Calculated properties

VCu₃S₃ in P1̄ / r2SCAN+rVV10 / calculated density: 5.08 g/cc / cohesive energy: 4.32 eV/atom
MnSi2 in I4/mmm / PBEsol+DMFT at 600 K with a fixed double counting / minimum of the magnetic-ion character at the VBM and at the CBM (DMFT, 0 if gapless or if the gap is set by a wide band): 0.00 % / mean persistent Mn moment (DMFT): 0.87 μB
RhSrCsH₆ in F4̄3m / r²SCAN / calculated density: 4.00 g/cc / energy relative to the most stable decomposition products: 61 meV/atom / cohesive energy: 2.90 eV/atom
La4NiSb5 in P4/nmm / r2SCAN+rVV10 / average volume per atom: 31.1 Å^3/atom
PdBa₂O₃ in Immm / r²SCAN / calculated energy gap: 0.29 eV
Hf₂InFeO₆ in P2₁/c / r2SCAN+U / average volume per atom: 13.7 Å^3/atom
Cd₃Pr in Fm3̄m, (331) slab / GGA-PBEsol / vacuum work function: 3.93 eV
NiCo₂ in Pnma / r²SCAN / calculated density: 9.22 g/cc / energy relative to the most stable decomposition products: 11 meV/atom / cohesive energy: 4.71 eV/atom / density of states at the Fermi level: 0.68 per eV per atom
InVO4 in I41/a / r²SCAN / ε_∞ (r2SCAN): 5.31
Sn₂FeCd₂MgO₈ in C2 / r2SCAN+U / calculated density: 6.19 g/cc / energy relative to the most stable decomposition products: -5 meV/atom
VO₅P in Cmcm / r²SCAN / average volume per atom: 12.9 Å^3/atom; vs measured: VO5P (Pnma): volume 11.87 Å³/atom (diffraction)
Os₂BaO₆ in P4/mmm / r²SCAN / ΔE_f: -1.57 eV/atom
Mn₂YGeC in Cmcm / r²SCAN / net magnetization: 0.00 μ_B/atom
ordered Sn₀.₅Ge₀.₅O₂ in Pbcn / r2SCAN+rVV10 / ΔE_f: -1.89 eV/atom
WCs₄S₅ in P2₁/m / r²SCAN / ΔE_f: -1.17 eV/atom
Be4Te3Se in P-4m2 / r²SCAN / bulk elastic modulus: 63 GPa